Computed values

With DFT-HSE06, we obtain for half-Heusler IrTiAs (pressurized to 4 GPa) a computed band-gap energy of 1.8 eV. Calculations on KNa2PO3S [Cm] (-1.5% biaxial strain in the (001) plane) with DFT-PBEsol yield a computed band-gap energy of 4.0 eV. Calculations on triclinic In₂CdZn₃P₂N₈ [No. 1] with PBEsol+D3(BJ) yield a computed band-gap energy of 1.1 eV. Calculations on InAl3BP5 [R3m] (on the lattice of InAl3BAs5) with DFT-r2SCAN yield a computed band-gap energy of 0.4 eV. With r²SCAN+SOC, we obtain for Zr4AgGa [I422] a computed band-gap energy of 0.0 eV. With DFT-PBEsol, we obtain for orthorhombic Be₂PN₃ [No. 36] (pressurized to 10 GPa) a computed band-gap energy of 4.7 eV. Calculations on monoclinic InAl₂As₂Bi [No. 6] (at the lattice parameters of InAl₂As₂Sb) with DFT-HSE06 yield a computed band-gap energy of 0.3 eV. With r²SCAN+rVV10, we obtain for Zn4S2SeTe [Amm2] a computed band-gap energy of 1.3 eV. Calculations on tetragonal magnesium orthogermanate [No. 121] with DFT-HSE06 yield a computed band-gap energy of 5.3 eV. Experiment gives Mg2GeO4 (spinel, Fd-3m) an optical gap of 5.1 eV (film, spectroscopic ellipsometry). Calculations on trigonal IrLaBa [No. 156] with DFT-HSE06 yield a computed band-gap energy of 0.0 eV. Calculations on Hg5S4Se [I4/mmm] with DFT-HSE06 yield a computed band-gap energy of 0.0 eV. Calculations on tetragonal SnIn₂S [No. 122] (-0.75% biaxial strain parallel to (001)) with DFT (LDA) yield a computed band-gap energy of 0.0 eV. Calculations on trigonal Zn₂Mg₂S₃Te [No. 156] with evGW0@r²SCAN yield a computed band-gap energy of 1.9 eV. Calculations on tetragonal iron orthotantalate [No. 119] (-1.2% biaxial strain parallel to (001)) with r²SCAN0 yield a computed band-gap energy of 4.7 eV. Calculations on KNaYScS4 [P2/m] with HISS yield a computed band-gap energy of 3.5 eV. Calculations on SrNiSnN [P4/nmm] with HSEsol+SOC yield a computed band-gap energy of 0.0 eV. With TASK, we obtain for monoclinic BiSb₃STe₅ [No. 6] a computed band-gap energy of 0.7 eV. With HISS, we obtain for tetragonal lanthanum orthovanadate [No. 88] a computed band-gap energy of 5.4 eV. In experiments on LaVO4 (monoclinic monazite, P21/c), the band gap is 3.4 eV (powder, 300 K, diffuse reflectance). Calculations on monoclinic YRb₂SbTe₄ [No. 10] with DFT-PBEsol yield a computed band-gap energy of 1.2 eV. Calculations on triclinic GaIn₅As₃PSb₂ [No. 1] ((010) plane strained biaxially by +2.4%, remaining dimensions unchanged) with SCAN+rVV10 yield a computed band-gap energy of 0.0 eV. Calculations on monoclinic elemental sulfur [No. 12] with HSE06+D3(BJ) yield a computed band-gap energy of 1.4 eV. In the lab, S (orthorhombic, Fddd) shows a band gap of 2.6 eV. With DFT-r2SCAN, we obtain for monoclinic Zn₃Cd₃S₂Te₄ [No. 8] (+1% biaxial strain parallel to (001)) a computed band-gap energy of 0.6 eV. Calculations on trigonal Zr₃S₂Se₄ [No. 164] with rVV10 yield a computed band-gap energy of 0.2 eV. With vdW-DF3-opt2, we obtain for AgGaC4N4 [P-43m] a computed band-gap energy of 4.0 eV. With DFT (LDA), we obtain for rhombohedral SnCaTe₂ [No. 166] a computed band-gap energy of 1.1 eV. With AM05, we obtain for rhombohedral InAl₄P₃Bi₂ [No. 160] a computed band-gap energy of 0.0 eV. With DFT-HSE06, we obtain for trigonal Ga₃Sr₃Ge₂SbO₁₄ [No. 150] (-1.5% biaxial strain parallel to (0001)) a computed band-gap energy of 5.1 eV. With DFT-HSE06, we obtain for monoclinic Cs₂GeSeTe [No. 11] a computed band-gap energy of 1.3 eV. With LAK, we obtain for orthorhombic NaLaPbSeTe₂ [No. 63] a computed band-gap energy of 1.6 eV. Calculations on monoclinic BiIn₂SbS₂ [No. 8] (-1% uniaxial strain parallel to [010]) with DD-r²SCANH yield a computed band-gap energy of 1.6 eV. Calculations on defect stannite zinc selenogallate [No. 121] (at the lattice parameters of ZnAl₂Se₄) with DFT-PBEsol yield a computed band-gap energy of 1.1 eV. When unstrained ZnGa2Se4 (defective stannite, I-42m) is measured, the band gap is 2.44 eV (single crystal, 0 K, temperature-dependent optical absorption). With DFT-HSE06, we obtain for Sr2ZnSi3 [Cm] a computed band-gap energy of 0.0 eV.